DFT results

Calculations on monoclinic IrSbP in P21/c, #14 (biaxially strained by +1.6% in the (001) plane) with HSE06 yield a unit cell dimension a of 6.301 Å, a length of lattice vector b of 6.260 Å, a c of 6.206 Å, a calculated density of 10.18 g/cc, a mean distance to the closest neighbouring atom of 2.428 Å and a minimum first-shell coordination distance d_min of Ir of 2.360 Å.
Calculations on orthorhombic Pt5Ag3 in Amm2, #38 (biaxially strained by +1% in the (001) plane) with r2SCAN yield a unit cell dimension a of 2.802 Å, a length of lattice vector b of 16.30 Å, a c of 5.614 Å, a calculated density of 16.82 g/cc, a mean distance to the closest neighbouring atom of 2.748 Å and a minimum first-shell coordination distance d_min of Ag of 2.711 Å.
With r2SCAN, we obtain for tetragonal NbW7 in P4/mmm, #123 (under uniaxial strain of +1.2% in the [110] direction) a unit cell dimension a of 4.522 Å, a c of 6.340 Å, a calculated density of 17.67 g/cc, a mean distance to the closest neighbouring atom of 2.758 Å, a minimum first-shell coordination distance d_min of W of 2.754 Å and a largest W–ligand distance in the first coordination shell of 2.769 Å.
Calculations on triclinic C38H40Cl6N6O2S2 in P-1, #2 (P = 2 GPa) with rVV10 yield a unit cell dimension a of 7.835 Å, a length of lattice vector b of 9.309 Å, a c of 13.55 Å, a calculated density of 1.650 g/cc, a mean distance to the closest neighbouring atom of 1.203 Å and a minimum first-shell coordination distance d_min of Cl of 1.776 Å. In experiments on C38H40Cl6N6O2S2 (P-1), a = 8.365, b = 10.028, c = 14.09 Å (single crystal, 173 K, single-crystal X-ray diffraction, on the paper's own axes).